Simulation summary

P on the Si site (site 2 of 2) in ordered Sn0.125Ge0.625Si0.25 (P3m1) (1 in every 8 substituted) was studied in DFT (LDA), where its density of states within about 0.4 eV of the Fermi level equals 0.133 states/eV per atom.
Fe2PtNi9 (P-3m1) was studied in DFT (r2SCAN), where its density of states within about 0.4 eV of the Fermi level equals 0.822 states/eV per atom, its spin polarisation near the Fermi level equals -60.86 % and its largest spin moment on one atom equals 3.214 μB.
Within DFT (r2SCAN), GePb2 (I-4m2) is found to have a density of states within about 0.4 eV of the Fermi level of 0.232 states/eV per atom.
Within LAK, a neutral Mo vacancy defect in NbMoRu6 (P4/mmm) ((001)-oriented, in-plane biaxial strain of +2%, supercell size 32 atoms) is found to have a density of states within about 0.4 eV of the Fermi level of 1.127 states/eV per atom.
A neutral S-on-Se antisite (next to 3 W) in TaWS2Se2 (P3m1) (24-atom cell) was studied in vdW-DF-C09, where its density of states within about 0.4 eV of the Fermi level equals 0.350 states/eV per atom.
RbCd2Hg2As3 (P-4m2) was studied in DFT-PBE, where its density of states within about 0.4 eV of the Fermi level equals 0.346 states/eV per atom.
TiBiRu2O6 (R3) was studied in DFT (r2SCAN) (remark: doubtful), where its density of states within about 0.4 eV of the Fermi level equals 0.374 states/eV per atom and its spin polarisation near the Fermi level equals -70.58 %.
Si on the Al site in CsCl-type RuAl (1 in every 16 substituted) was studied in DFT (r2SCAN), where its density of states within about 0.4 eV of the Fermi level equals 0.668 states/eV per atom.
Within LAK, InAlPSb (P3m1) is found to have a density of states within about 0.4 eV of the Fermi level of 0.052 states/eV per atom.
Sb on the Ta site in TaNbVN3 (P3m1) (1 in every 4 substituted) was studied in DFT (r2SCAN), where its density of states within about 0.4 eV of the Fermi level equals 0.083 states/eV per atom.
Experimentally, NbMnP (Pnma) has an ordered moment of 1.2 μB (orthorhombic Pnma, for Mn, earlier magnetic structure determination). NbMnP (Pnma) was studied in DFT (LDA), where its density of states within about 0.4 eV of the Fermi level equals 0.883 states/eV per atom, its spin polarisation near the Fermi level equals -29.99 % and its largest spin moment on one atom equals 0.777 μB.
Ge on the Al site in FeAl2B6 (R-3m) (Ge doping level: 25%) was studied in DFT (LDA), where its density of states within about 0.4 eV of the Fermi level equals 0.279 states/eV per atom, its spin polarisation near the Fermi level equals 16.03 %, its net spin moment of the cell equals 2.896 μB and its largest spin moment on one atom equals 1.621 μB.
Ba2NbTiO6 (P4/mmm) was studied in DFT-PBE, where its density of states within about 0.4 eV of the Fermi level equals 0.215 states/eV per atom.
HfZrTi2N4 (I-4m2) was studied in r2SCAN+SOC, where its density of states within about 0.4 eV of the Fermi level equals 0.399 states/eV per atom.
Within DFT (LDA), NbWMo2S8 (P-6m2) is found to have a density of states within about 0.4 eV of the Fermi level of 0.185 states/eV per atom.
Bi substituting for Li in LiPt2 (Fd-3m) (12.5% Bi) was studied in DFT (r2SCAN) (remark: doubtful), where its density of states within about 0.4 eV of the Fermi level equals 0.333 states/eV per atom.